crystal & symmetry & functional & V/N [Å^3/atom] & experimental value \\
\hline
CaF2 & Fm-3m & rev-vdW-DF2 & 13.5 & volume = 13.59 Å³/atom (298 K, diffraction) \\
V$_2$C (divanadium carbide) & #60 & GGA-PBE & 10.9 & volume = 10.99 Å³/atom (diffraction) \\
GdFe3(BO3)4 & R32 & AM05 & 10.0 & volume = 9.87 Å³/atom (297 K, diffraction) \\
Mg2Si & Fm-3m & HSE06+D3 & 20.2 & volume = 21.34 Å³/atom (diffraction) \\
Fe$_3$Si (triiron silicide) & #225 & optB88-vdW & 11.0 & volume = 11.24 Å³/atom (diffraction) \\
aragonite-type strontium carbonate & - & PBE0 & 13.1 & volume = 12.76 Å³/atom (diffraction) \\
titanite-type CaSi2O5 & C2/c & vdW-DF2 & 10.7 & volume = 10.00 Å³/atom (diffraction) \\
fcc nickel & - & rev-vdW-DF2 & 10.7 & volume = 10.94 Å³/atom (diffraction) \\
defect chalcopyrite cadmium thiogallate & - & r²SCAN & 22.9 & volume = 22.37 Å³/atom (diffraction) \\
antifluorite rubidium sulphide & - & PBE+D3 & 38.2 & volume = 37.31 Å³/atom (diffraction) \\
zircon-type ytterbium orthovanadate & - & vdW-DF3-opt2 & 13.0 & volume = 12.87 Å³/atom (diffraction) \\
C14 LaOs$_2$ & - & PBE0 & 19.0 & LaOs2 (Fd-3m): volume = 19.29 Å³/atom (diffraction) \\
NaTl-type LiIn & - & r²SCAN0 & 19.4 & volume = 19.53 Å³/atom (diffraction) \\
Cs$_2$W$_3$O$_9$(TeO$_3$) & #173 & vdW-DF3-opt2 & 16.0 & volume = 16.03 Å³/atom (296 K, diffraction) \\
SmNbO$_4$ (samarium niobate) & #15 & HSEsol & 12.5 & - \\
CsBi$_4$Te$_6$ (cesium bismuth telluride) & #12 & GGA-PBEsol & 36.1 & volume = 36.49 Å³/atom (293 K, diffraction) \\
Tl$_6$SeI$_4$ (thallium selenoiodide) & #128 & r²SCAN+D3 & 37.4 & volume = 37.04 Å³/atom (diffraction) \\
KCu$_3$S$_2$ & #12 & optB86b-vdW & 17.6 & volume = 18.23 Å³/atom (diffraction) \\
OsSb2 & Pnnm & OFR2 & 21.4 & volume = 20.95 Å³/atom (diffraction) \\
Cs$_2$CuNbSe$_4$ & #70 & optB86b-vdW & 32.8 & volume = 33.39 Å³/atom (293 K, diffraction) \\
L21 Ni$_2$TaAl & - & vdW-DF3-opt2 & 13.2 & - \\
monticellite (calcium magnesium orthosilicate) & #62 & r²SCAN & 12.1 & volume = 12.24 Å³/atom (diffraction) \\
alpha-iron tetraphosphide & - & GGA-PBEsol & 14.1 & FeP4 (C2221): volume = 14.13 Å³/atom (diffraction) \\
cubic titanium tetrabromide & - & BEEF-vdW & 41.7 & volume = 35.67 Å³/atom (diffraction) \\
Sr2CaWO6 & P21/c & BLYP & 14.6 & volume = 13.84 Å³/atom (293 K, diffraction) \\
NbBr5 & P-1 & SCAN & 32.5 & volume = 30.28 Å³/atom (215 K, diffraction) \\
DGG garnet & - & GGA-PBE & 11.9 & volume = 11.65 Å³/atom (300 K, diffraction) \\
CdI2-type magnesium iodide & - & BEEF-vdW & 38.0 & volume = 34.18 Å³/atom (150 K, diffraction) \\
tetragonal Na3PS4 & P-421c & LAK & 21.2 & volume = 21.44 Å³/atom (300 K, diffraction) \\
NaBaP3O9 & P212121 & vdW-DF2 & 14.8 & volume = 14.02 Å³/atom (diffraction) \\
rutile stannic oxide & #136 & revPBE+D3 & 12.4 & volume = 11.92 Å³/atom (diffraction) \\
B2 TiRu & #221 & r²SCAN+rVV10 & 14.3 & volume = 14.47 Å³/atom (diffraction) \\